DFT results

CuCrS2 (R3m) by DFT-PBEsol => cell length a 3.462 Å, c-axis lattice parameter 18.12 Å [measured: a = 3.47, c = 18.632 Å (trigonal layered R3m, ceramic, 300 K, powder XRD)]
(1 1 0)-oriented tetragonal IrAu8 surface (I4/mmm), 12.2 Å film by r2SCAN+SOC => density of electronic states g(E) within roughly 0.2 eV on either side of the Fermi level 0.541 states/eV per atom
trigonal Hf2ZrNbS8 (P3m1) by r2SCAN+D3(BJ)-ATM => density of electronic states g(E) within roughly 0.4 eV on either side of the Fermi level 0.207 states/eV per atom
trigonal Ta3MoN2 (P3m1), C_N defect (next to 6 Ta), 1 in 8 by DFT-r2SCAN => cell length a 3.083 Å, c-axis lattice parameter 9.586 Å, avg. dopant–NN distance (6 neighbors) 2.162 Å, relative change in volume per atom 0.499 %
(0 1 0)-oriented monoclinic Ga2PSb surface (Cm), 6.1 Å film by DFT-r2SCAN => electron affinity 4.78 eV
cubic RuPdGa2 (Fm-3m), Ga_Ru^{×} defect, 32-atom cell by DFT (LDA) => density of electronic states g(E) within roughly 0.4 eV on either side of the Fermi level 0.459 states/eV per atom
rhombohedral Mn2Pd4SnSb (R-3m) by DFT-PBEsol => density of electronic states g(E) within roughly 0.4 eV on either side of the Fermi level 0.483 states/eV per atom, electron spin polarization in an energy window around EF -14.83 %, largest on-site spin moment 3.972 Bohr magnetons
tetragonal tantalum phosphide (I41md), Te_P defect, 1 in 18 by DFT (LDA) (remark: doubtful: it includes the strain energy of another functional's geometry) => ΔE_sub 3.05 eV
tetragonal Sr2GaAl7 (P-4m2), Sn_Ga defect, 1 in 4 by DFT-r2SCAN => cell length a 4.485 Å, c-axis lattice parameter 11.13 Å, avg. dopant–NN distance (4 neighbors) 2.778 Å, relative change in volume per atom 1.332 %
(0 1 0)-oriented monoclinic YCuSTe surface (P21/c), 3.7 Å film by DFT-HSE06 => average nearest-neighbor distance 2.431 Å, extent of the slab's atomic coordinates along the surface normal 3.560 Å, closest atom–atom distance 2.277 Å
monoclinic Co3RhPt2Al8 (Cm) by DFT-r2SCAN => mass per unit volume 7.621 g cm⁻³, average nearest-neighbor distance 2.435 Å, cell length a 13.39 Å, b-axis lattice constant 4.107 Å, c-axis lattice parameter 7.130 Å, β angle of the conventional unit cell 100.2 degrees
Sc6Ag5Sn, (001) surface slab, about 7 Å thick ({110} on the underlying cubic axes), with Cu for the outermost Ag by DFT-PBEsol => work function 3.50 eV
CaGa4O7 (C2/c), Be substituting for Ga (site 2 of 2), 1 in 8 by DFT-HSE06 (remark: doubtful: a hybrid seldom loses a moment, so this one has probably kept a false state from its start) => theoretical width of the largest electronic gap close to EF 3.909 eV, theoretical E_gap (HOMO-LUMO) 0.000 eV, net spin magnetization integrated over the cell 0.000 Bohr magnetons, largest on-site spin moment 0.267 Bohr magnetons
(11-20)-oriented hexagonal Ru3Ni surface (P-6m2), 5.3 Å film by DFT-r2SCAN (remark: doubtful) => magnetic moment per atom 0.37 Bohr magnetons per atom
(1 0 0)-oriented monoclinic MnFe2Ni3 surface (C2/m), 11.1 Å film by DFT-PBEsol (remark: doubtful) => theoretical Eg 0.00 eV
orthorhombic CaPd2Sn (Pmmn), Pd_Sn^{×} defect, 32-atom cell by mBEEF => density of electronic states g(E) within roughly 0.4 eV on either side of the Fermi level 0.401 states/eV per atom
tetragonal Sr2Ag4ZnAl3 (P-4m2), Ge_Al defect (4-fold site), 1 in 12 by DFT-HSE06 => density of electronic states g(E) within roughly 0.4 eV on either side of the Fermi level 0.433 states/eV per atom
(11-20)-oriented rhombohedral SrIn2SnO6 surface (R-3), 5.5 Å film by DFT-HSE06 => theoretical Eg 3.35 eV
WO3 (P-421m), neutral W vacancy, 32-atom cell by HSE06@PBE => theoretical width of the largest electronic gap close to EF 1.835 eV, theoretical E_gap (HOMO-LUMO) 1.506 eV [measured: undoped WO3 (phase not stated): band gap = 2.8 eV (orthorhombic)]
wurtzite-stannite Cu2CdSiS4, Ga_Cd defect, 1 in 4 by DFT-r2SCAN => net spin magnetization integrated over the cell 1 Bohr magnetons, largest on-site spin moment 0.244 Bohr magnetons
Cs2Ga2As2O, (110) film, about 8 Å thick (on the ordered crystal's own axes) by DFT-r2SCAN => electron affinity 1.44 eV
rhombohedral tantalum disulfide (R-3m), Sc_Ta defect, 14.3% Sc by r2SCAN+D3(BJ) (remark: doubtful: the cells may differ in a second way, such as a distortion that only some of them made, so their differences needn't come from the stated change) => density of electronic states g(E) within roughly 0.4 eV on either side of the Fermi level 0.304 states/eV per atom
triclinic Be3Zn3Si5GeAs12 (P1) by DFT-PBEsol => cell volume per atom 20.2 Å^3/atom
monoclinic barium tungstate (C2/c), Pt_W defect, 1 in 4 by DFT-HSE06 => ΔE_sub 11.25 eV